Calculated properties

Crystal; Functional; Volume [Å³/atom]; experiment
CsCl-type uranium monoarsenide; PBEsol; 20; UAs (Fm-3m): volume = 23.96 Å³/atom (diffraction)